Computed values

| compound | space group | theory | remark | theoretical Eg [eV] | measured |
|---|---|---|---|---|---|
| SrB2C2 | I4/mcm, No. 140 | DFT-r2SCAN | - | 0.56 | - |
| ZnPd3F8 | Cmmm, No. 65 | r2SCAN+rVV10 | - | 1.82 | - |
| Cs3TaO3(O2) | Pnma, No. 62 | DFT-HSE06 | - | 5.37 | - |
| AlCrV2O6 | R3, No. 146 | DFT-HSE06 | - | 2.75 | - |
| CuTaSe2 | P63mc, No. 186 | DFT-r2SCAN | - | 0.00 | - |
| Ca4Bi6O13 | Amm2, No. 38 | DFT-HSE06 | - | 2.90 | band gap 2.82 eV (powder, diffuse reflectance) |
| LiZrNiIn | F-43m, No. 216 | DFT-HSE06 | - | 0.83 | - |
| Mg2NiHg | Fm-3m, No. 225 | DFT-HSE06 | - | 0.00 | - |
| Li3CdAsSe | R-3m | DFT-HSE06 | - | 1.78 | - |
| Cs2SrF4 | Pbam, No. 55 | r2SCAN+rVV10 | - | 6.19 | - |
| Hg3As4O12I2 | C2/c | DFT-HSE06 | - | 2.22 | - |
| Li4Zn2GaVS8 | C2, No. 5 | DFT-HSE06 | - | 2.01 | - |
| Zr2GeO2S | P4/nmm | DFT-r2SCAN | - | 0.00 | - |
| Zn5In4As4Te5 | Imm2, No. 44 | G0W0 with spin-orbit coupling | - | 1.23 | - |
| Li6Nb5WOF35 | P1, No. 1 | r2SCAN+rVV10 | - | 4.90 | - |
| ZnBe4Te5 | I-4, No. 82 | DFT-r2SCAN | - | 2.45 | - |
| CsPb5ScO12 | C2/m, No. 12 | DFT-HSE06 | - | 1.95 | - |
| Cd4BeS5 | I-4 | r2SCANh | - | 2.64 | - |
| La5LuSi12N22 | P4nc, No. 104 | DFT-HSE06 | - | 4.47 | - |
| LiAlSi2C3 | P63/mmc, No. 194 | DFT-r2SCAN | - | 2.21 | - |
| CuAlSi2TeSe5 | P2 | DFT-HSE06 | - | 1.82 | - |
| Li12Mo5O20(AsO4) | P1 | DFT-HSE06 | - | 1.80 | - |
| YInAl2O6 | Pmn21, No. 31 | DD-RSH-CAM with spin-orbit coupling | - | 6.16 | - |
| RbCu2PaS4 | Cmcm, No. 63 | DFT-HSE06 | - | 1.90 | - |
| Cu11Hg6ZnSn5BTe24 | P1 | HSEsol | - | 0.51 | - |
| SmRu2Si2 | P4/nmm, No. 129 | DFT-r2SCAN | 4f levels left out | 0.00 | - |
| CdSnN2 | Pna21 | DFT-HSE06 | - | 0.82 | - |
| Al2PuN3 | Cmc21, No. 36 | DFT-HSE06 | - | 1.64 | - |
| Al2HfO5 | Cmcm | DFT-r2SCAN | - | 5.82 | - |
| TbErBr3 | Pbam, No. 55 | r2SCAN+rVV10 | 4f levels left out | 0.93 | - |
| B5C6N5 | Cc, No. 9 | DFT-HSE06 | - | 1.10 | - |
| Rb4Hf3Te8 | R-3m, No. 166 | DFT-HSE06 | - | 0.70 | - |